Within r²SCAN, Sr₂Pd₃CuAs₄ (space group P4̄m2) is found to have an abs(C_Q) for Cu of 2.80 MHz and a highest ν_NQR(Cu) of 1.40 MHz.
Ca₂ThPuN₄ (space group P2/m) was studied in r2SCAN shifted to the HSE06 gap, where its n (λ = 589 nm, E at 4° to a) equals 2.80, its refractive index at 589 nm nearly normal to the ab plane equals 3.56 and its b-axis refractive index at 589 nm equals 4.23.
Mg₂Ag₄Sn (space group Immm) was studied in r²SCAN, where its principal component of the electric field gradient at the magnesium site equals 0.36 ×10²¹ V/m², its η_Q(Mg) equals 0.67, its abs(C_Q) for Mg equals 1.75 MHz, its highest ν_NQR(Mg) equals 0.488 MHz, its principal component of the electric field gradient at the tin site equals 17.0 ×10²¹ V/m² and its η_Q(Sn) equals 0.51.
MgTi₂O₂(PO₄)₂ (space group Fdd2) was studied in HSE06, where its calculated band gap equals 4.68 eV. Experiment gives MgTi2O2(PO4)2 (P21/c) a band gap of 3.37 eV (powder, diffuse reflectance).